Simulation summary

crystal	space group	method	result	experiment
α-La	-	vdW-DF3-opt2	length of lattice vector a 3.691 Å; c-axis lattice parameter 11.810 Å	a = 3.75 Å (hexagonal)
Th7Rh3	P63mc	vdW-DF-cx	length of lattice vector a 9.914 Å; c-axis lattice parameter 6.205 Å	a = 10.028, c = 6.293 Å (diffraction)
Tl2O	R-3m	HSE06+D3	length of lattice vector a 3.474 Å; c-axis lattice parameter 37.465 Å	a = 3.516, c = 37.84 Å (anti-CdI2 polytype, rhombohedral)
kagome Fe3Sn2	R-3m	PBE	length of lattice vector a 5.327 Å; c-axis lattice parameter 19.819 Å	a = 5.34, c = 19.8 Å
ZrI3	Pmmn	r²SCAN0	length of lattice vector a 6.716 Å; b-axis lattice constant 13.096 Å; c-axis lattice parameter 7.575 Å	a = 6.679, b = 12.594, c = 7.292 Å (293 K, diffraction, on the paper's own axes)
fergusonite LaNbO4	C2/c	PBEsol	length of lattice vector a 7.248 Å; b-axis lattice constant 11.421 Å; c-axis lattice parameter 5.157 Å; unit cell parameter beta 130.24 °	a = 5.558, b = 11.529, c = 5.201 Å (monoclinic fergusonite, 300 K, I2/a setting, powder XRD, on the paper's own axes)
TlInP2Se6	P-1	SCAN	length of lattice vector a 6.516 Å; b-axis lattice constant 7.781 Å; c-axis lattice parameter 12.217 Å; unit-cell parameter α 101.22 °; unit cell parameter beta 93.57 °; angle between the a and b axes 112.21 °	-
D024 ZrPd3	-	r²SCAN-L	length of lattice vector a 5.680 Å; c-axis lattice parameter 9.332 Å	a = 5.61 Å (hP16)
beta-CdP2	P43212	LDA	length of lattice vector a 5.220 Å; c-axis lattice parameter 19.492 Å	a = 5.283, c = 19.808 Å (diffraction)
TaPt3	P21/m	vdW-DF2	length of lattice vector a 5.072 Å; b-axis lattice constant 5.758 Å; c-axis lattice parameter 9.662 Å; unit cell parameter beta 100.57 °	-
corundum-type Mg4Ta2O9	P-3c1	HSE06	length of lattice vector a 5.153 Å; c-axis lattice parameter 14.027 Å	a = 5.161, c = 14.043 Å
RbC8	Fddd	HSE06+D3	length of lattice vector a 4.935 Å; b-axis lattice constant 8.547 Å; c-axis lattice parameter 22.006 Å	a = 4.95, c = 22.78 Å (on the paper's own axes)